Computed values

Task: estimate the optB88-vdW result for orthorhombic AlInAu2Sb4 in P222.
Answer: density of states N(E) averaged over approximately E_F ± 0.2 eV 0.555 states/eV per atom

Experimentally, ZnS (F-43m) has a band gap of 3.7 eV (295 K, optical transmission).
Task: estimate the HSE06@PBE result for zinc-blende ZnS in F-43m.
Answer: calculated energy band gap 3.1 eV